Experiment gives PbHfO3 (perovskite, Pbam) a band gap of 3.4 eV (optical measurement). cubic PbHfO3 (Pm-3m) was studied in r2SCAN+SOC, where its calculated bandgap energy equals 2.67 eV.
PtW (Cmmm) (cell parameters taken from WAl) was studied in PBEsol, where its calculated bandgap energy equals 0.00 eV.
KNbS3 (R3m) (+1.5% uniaxial strain along [0001], other dimensions held) was studied in HSE06@PBE, where its calculated bandgap energy equals 1.51 eV.
HfO4W (Pc) (pressure: 4 GPa) was studied in PBE, where its calculated bandgap energy equals 0.00 eV.
Within r2SCAN, INaSiSr2 (P4mm) (-2% uniaxial strain parallel to [001]) is found to have a calculated bandgap energy of 0.17 eV.
Measurements on Si (diamond-type) find a band gap of 1.1 eV (indirect). R8 Si (R-3) was studied in PBEsol0, where its calculated bandgap energy equals 0.65 eV.
Experiment gives unstrained O2Si (phase not stated) a band gap of 9.0 eV (300 K). low cristobalite (O2Si) (+1% uniaxial strain parallel to [110]) was studied in HSE06@PBE, where its calculated bandgap energy equals 7.30 eV.
delta-NW (biaxial ε∥ = +1.2%, (0001) plane) was studied in r2SCAN, where its calculated bandgap energy equals 0.00 eV.
Within PBEsol, Ni2InSb (Fm-3m) (at 8 GPa) is found to have a calculated bandgap energy of 0.00 eV.
In the lab, N4Sn3 (γ, spinel, Fd-3m) shows a band gap of 1.55 eV. N4Sn3 (I-43d) was studied in HSE06@PBE, where its calculated bandgap energy equals 1.02 eV.
CuAgTa2O6 (R32) was studied in MS2, where its calculated bandgap energy equals 0.78 eV.
When unstrained S2W (P63/mmc) is measured, the band gap is 1.4 eV (indirect, bulk). Within r2SCAN, S2W (P6_3/mmc) (biaxially strained by +2.4% in the (0001) plane, cell otherwise fixed) is found to have a calculated bandgap energy of 0.83 eV.
IrMoO5 (Amm2) was studied in PBEsol, where its calculated bandgap energy equals 0.00 eV.
Within HSE06, InN5Sc4 (I4/m) (biaxial ε∥ = +2%, (001) plane) is found to have a calculated bandgap energy of 2.03 eV.
Experimentally, SSeSn (alloy, P-3m1) has a band gap of 1.59 eV (nanostructure, diffuse reflectance). Within GW (G0W0@PBEsol), SSeSn (C2/m) (-2% uniaxial strain parallel to [010]) is found to have a calculated bandgap energy of 1.10 eV.
Within LAK, Al7GaP8 (Pm) (+1% uniaxial strain parallel to [010]) is found to have a calculated bandgap energy of 2.42 eV.
When GaN (F-43m) is measured, the band gap is 3.27 eV (zincblende, direct). zinc-blende GaN (F-43m) was studied in HSE06, where its calculated bandgap energy equals 2.79 eV.
Within PBEsol, a sheet of InCr2FeO4Cl4 (remark: not the ground state) is found to have a calculated bandgap energy of 0.00 eV.
Experiment gives CSi (P63mc) a band gap of 3.26 eV (4H, indirect). 4H-CSi (P6_3mc) was studied in HSE06@PBE, where its calculated bandgap energy equals 3.17 eV.
Within B3LYP, Li12O11SSc4 (Amm2) (cell parameters taken from Li12Mn4SO11) (remark: doubtful: the step to a band edge, which was taken from another method's bands, may not hold here) is found to have a calculated bandgap energy of 1.57 eV.
Experimentally, unstrained SnS (orthorhombic, Pnma) has a band gap of 1.1 eV (approximate). alpha-SnS (Pnma) (-0.5% uniaxial strain along [001]) was studied in HSE06, where its calculated bandgap energy equals 1.26 eV.
Al5Co2 (C2/m) (biaxial ε∥ = +1.6%, (100) plane) was studied in LDA, where its calculated bandgap energy equals 0.00 eV.
When Al0.5In0.5N (alloy, wurtzite, P63mc) is measured, the optical gap is 2.56 eV (film, sputtered on sapphire, degenerate n-type 10^20-10^21 cm-3, Burstein-Moss shifted). AlInN2 (Cm) (biaxial ε∥ = +0.75%, (001) plane) was studied in LDA, where its calculated bandgap energy equals 1.23 eV.
In experiments on Cl6Cs2Sn (Fm-3m) at ambient pressure, the optical gap is 4.66 eV (diffuse reflectance). Within r2SCAN, vacancy-ordered double perovskite Cl6Cs2Sn (pressure: 0.5 GPa) is found to have a calculated bandgap energy of 3.14 eV.
Measurements on unstrained O2Zr (tetragonal, P42/nmc) find a band gap of 5.8 eV. O2Zr (P4_2/nmc) (biaxially strained by +2.4% in the (001) plane, cell otherwise fixed) was studied in HSE06@PBE, where its calculated bandgap energy equals 5.66 eV.
Within HSE06@PBE, K2AgBi (Cmcm) (+1.5% uniaxial strain along [100]) is found to have a calculated bandgap energy of 1.15 eV.
Within rev-vdW-DF2, Ge2Si (I4/mmm) is found to have a calculated bandgap energy of 0.00 eV.
Within PBE0@PBE, As2GaK2Na (Ibam) (biaxial ε∥ = -3%, (001) plane) is found to have a calculated bandgap energy of 2.45 eV.
Within PBE0, CdO7PbSi2 (C2) is found to have a calculated bandgap energy of 3.19 eV.
In experiments on unstrained LiNbO3 (ferroelectric, congruent, R3c), the optical gap is 3.94 eV (UV-VIS absorption). Within RPBE, ferroelectric LiNbO3 (+2.4% uniaxial strain parallel to [0001]) is found to have a calculated bandgap energy of 3.52 eV.
Within r2SCAN, CGe4Pb3Sn2 (Imm2) is found to have a calculated bandgap energy of 0.00 eV.
GeHg2O5Sn (P3m1) was studied in HSEsol, where its calculated bandgap energy equals 0.00 eV.